First-principles data

LAK gives Y6As2P3Bi (C2) a calculated VBM–CBM gap of 0.00 eV. HSE06 predicts that a monoclinic Ta2Mo(100) slab (C2/m) (16.0 Å film) has a calculated VBM–CBM gap of 0.00 eV. HSEsol gives rhombohedral GaAl3BAs5 (R3m) a calculated VBM–CBM gap of 0.86 eV. PBEsol+SOC gives hexagonal Y2Fe3Al (P63/mmc) a calculated VBM–CBM gap of 0.00 eV. PBEsol gives a trigonal Ba6NiCu(10-10) slab (P-31c) (13.2 Å film) a calculated VBM–CBM gap of 0.00 eV. r2SCAN predicts that a cubic NbMnCoGa(110) slab (F-43m) (10.4 Å film) has a calculated VBM–CBM gap of 0.00 eV. HSE06 predicts that tetragonal Sc2LiGa2 (P4/mbm) has a calculated VBM–CBM gap of 0.00 eV. BLYP gives a hexagonal Pt2Zn4AlSi(11-20) slab (P-6m2) (10.4 Å film) a calculated VBM–CBM gap of 0.00 eV. LDA predicts that a tetragonal RuCoNi(100) slab (I4mm) (10.2 Å film) has a calculated VBM–CBM gap of 0.00 eV. HSE06 predicts that the (10-10) surface of Ta3W4Mo2 (P-3m1) (7.8 Å film) has a calculated VBM–CBM gap of 0.00 eV. HSE06 predicts that the (100) surface of BaAuZn2Si (I4mm) (4.4 Å film) has a calculated VBM–CBM gap of 0.00 eV. AM05 gives triclinic LiBaBiI3Cl3 (P1) a calculated VBM–CBM gap of 2.57 eV. r2SCAN predicts that monoclinic Pd8Ag (C2/m) has a calculated VBM–CBM gap of 0.00 eV. PBEsol gives a tetragonal AgAlO2(110) slab (I-42d) (8.7 Å film) a calculated VBM–CBM gap of 1.09 eV. In the lab, AgAlO2 (Pna21) shows an optical gap of 2.95 eV (at an unstated temperature, on a powder). HSE06 predicts that tetragonal Ti5ZnSb2 (I4/mcm) has a calculated VBM–CBM gap of 0.00 eV. PBEsol gives the (101) surface of Sc2Sb (P4/nmm) (7.3 Å film) a calculated VBM–CBM gap of 0.00 eV.